DFT results

HfNbTi2O8 (space group Cm) by DFT (PBE) -> volume 13.3 Å³ per atom
B1 AgBr, under biaxial strain of +0.5% in the (111) plane by GW (G0W0 from LDA) -> calculated smallest direct gap 3.872 eV [experimental value: unstrained AgBr (phase not stated): smallest direct gap 4.44 eV (4.2 K, exciton peak plus binding energy, optical absorption)]
Fe₂IrPd₅ (space group I4/mmm, #139), pressure: 8 GPa by DFT (PBE) -> volume 14.0 Å³ per atom
AuInCr4S8 (space group F-43m), spins ferromagnetic by r2SCAN meta-GGA (remark: doubtful: it includes the strain energy of another functional's geometry) -> formation energy -0.93 eV per atom
HfSn₃O₈ (space group Pmmm, #47), under biaxial strain of +4.5% in the (010) plane by DFT (PBEsol) -> lattice constant a 3.349 Å, lattice constant b 6.642 Å, lattice constant c 7.096 Å, density 6.971 g/cm³, mean distance to the nearest neighbour 2.099 Å, shortest distance from Sn to its first shell of neighbours 2.052 Å
GaAlN2 (space group P3m1), +3% biaxial strain in the (0001) plane by DFT (PBEsol) -> lattice constant a 3.241 Å, lattice constant c 15.03 Å, density 4.543 g/cm³, mean distance to the nearest neighbour 1.932 Å, shortest distance from Ga to its first shell of neighbours 1.964 Å, longest distance from Ga to its first shell of neighbours 1.971 Å
wurtzite H₄NF, under biaxial strain of +1% in the (0001) plane, other dimensions fixed by r2SCAN meta-GGA -> lowest optical phonon at the zone centre (negative if imaginary) 61.57 cm⁻¹, mean electronic relative permittivity 1.730, long-wavelength refractive index (mean over directions) 1.315, birefringence (extraordinary less ordinary index) 0.001 [experimental value: unstrained H4NF (solid, P63mc): refractive index 1.315 (at 589 nm, hexagonal)]
ordered Hg₀.₅Zn₀.₅S (space group P3m1, #156) by DFT (PBEsol) -> lowest optical phonon at the zone centre (negative if imaginary) 36.73 cm⁻¹
rock-salt SnS (space group Fm-3m) by DFT (PBE) -> volume 25.0 Å³ per atom [experimental value: volume 24.39 Å³/atom (diffraction)]
LaYTe₆ (space group Amm2, #38), under biaxial strain of +2.4% in the (001) plane, other dimensions fixed by DFT (PBE) (remark: doubtful) -> density of states within about 0.2 eV of the Fermi level 0.318 states/eV per atom
ordered Ta₀.₂₅Nb₀.₇₅As₀.₅P₀.₅ (space group Pmm2, #25), under biaxial strain of -3.6% in the (001) plane, other dimensions fixed by r2SCAN meta-GGA -> mean distance to the nearest neighbour 2.505 Å, shortest distance from P to its first shell of neighbours 2.481 Å, longest distance from P to its first shell of neighbours 2.494 Å
Zr₃AlN (space group Cmcm, #63), under biaxial strain of -1.5% in the (001) plane by DFT (PBEsol) -> density of states within about 0.2 eV of the Fermi level 0.609 states/eV per atom
InGa₃Al₂N₆ (space group Cm, #8) by HSE06@PBE -> calculated band gap 3.05 eV
NbWS₄, sheet, strained +1.2% along both in-plane axes by DFT (PBE) -> work function 5.96 eV
RuMn₃O₈ (space group Pm, #6), uniaxially strained by -0.8% along [100] by DFT (PBEsol) (remark: not the ground state; doubtful) -> density of states within about 0.4 eV of the Fermi level 0.263 states/eV per atom, spin polarisation near the Fermi level 35.25 %, largest spin moment on one atom 2.455 μB
alpha-CsSnI₃ by GW (G0W0 from PBE) -> calculated band gap 0.77 eV
MnAl₃BC₂ (space group P6₃/mmc, #194) by DFT (PBE) -> formation energy 0.36 eV per atom
TaNbO5 (space group I4mm), at 6 GPa by PET-OMAD-S (machine-learned potential) -> volume 18.1 Å³ per atom
B2 CoAl by PW91 -> density of states within about 0.2 eV of the Fermi level 0.430 states/eV per atom, mean Fermi velocity 2.850 10⁵ m/s, shear modulus (Hill average) 107.9 GPa, Young's modulus (Hill average) 270.0 GPa, elastic constant C11 280.2 GPa, elastic constant C12 131.0 GPa [experimental value: Young's modulus 294 GPa (B2)]
TaWMoS₆, sheet, strained +1.2% along both in-plane axes by r2SCAN meta-GGA (remark: without LO-TO splitting) -> highest zone-center phonon frequency 413 cm⁻¹
Ba₂ZrSnO₆ (space group P4/mmm, #123) by rigid-ion Morse (force field) -> shear modulus (Hill average) 99.08 GPa, Young's modulus (Hill average) 248.2 GPa, Poisson's ratio (Hill average) 0.252, longitudinal speed of sound in a polycrystal 6.691 km/s, transverse speed of sound in a polycrystal 3.851 km/s, elastic Debye temperature 523.0 K
ordered W₀.₅Mo₀.₅O₃ (space group Cmcm, #63), under biaxial strain of -4.5% in the (001) plane, other dimensions fixed by SevenNet-l3i5 (machine-learned potential) -> energy relative to the unstrained cell 80.14 meV/atom, mean in-plane stress, positive in tension -22.31 GPa
pyrite-type PdSe₂ by rVV10 -> volume 21.3 Å³ per atom [experimental value: PdSe2 (Pbca): volume 21.20 Å³/atom (diffraction)]
NbMoSe₄ (space group P6̄m2, #187) by r2SCAN meta-GGA (remark: doubtful: it includes the strain energy of another functional's geometry) -> formation energy -0.84 eV per atom
CuMgS₂ (space group P4̄m2, #115) by DFT-LDA -> density of states within about 0.2 eV of the Fermi level 0.678 states/eV per atom, mean Fermi velocity 2.970 10⁵ m/s, shear modulus (Hill average) 8.57 GPa, Young's modulus (Hill average) 24.76 GPa, elastic constant C11 92.42 GPa, elastic constant C12 54.01 GPa
SrPbTi₂O₆ (space group I4̄2m, #121), under biaxial strain of +1% in the (001) plane, other dimensions fixed by DFT (PBEsol) (remark: doubtful) -> hole mass (harmonic mean over directions) 1.684 m_e
β-Sn (space group I41/amd) by PET-MAD-S 1.6 (machine-learned potential) (remark: without LO-TO splitting) -> highest zone-center phonon frequency 116 cm⁻¹ [experimental value: highest zone-centre phonon 126.6 cm⁻¹ (β-Sn, Γ5 mode, zero-pressure value of fit to pressure data, Raman spectroscopy)]
CuFe₇C₂ (space group P4/mmm, #123), under biaxial strain of -1% in the (001) plane by DFT (PBE) (remark: doubtful: it includes the strain energy of another functional's geometry) -> energy relative to the unstrained cell 24.01 meV/atom
zinc-blende Si₀.₅Ge₀.₅ by r2SCAN meta-GGA -> volume 21.3 Å³ per atom
ordered ZnSe₀.₂Te₀.₈ (space group Imm2, #44) by DFT (PBE) (remark: doubtful: it includes the strain energy of another functional's geometry) -> formation energy -0.49 eV per atom
Pb₂BiTaO₆ (space group Pmm2, #25) by r2SCAN+rVV10 -> formation energy -1.87 eV per atom
Ag₄MgGe (space group P6̄m2, #187) by PW91 -> calculated band gap 0.00 eV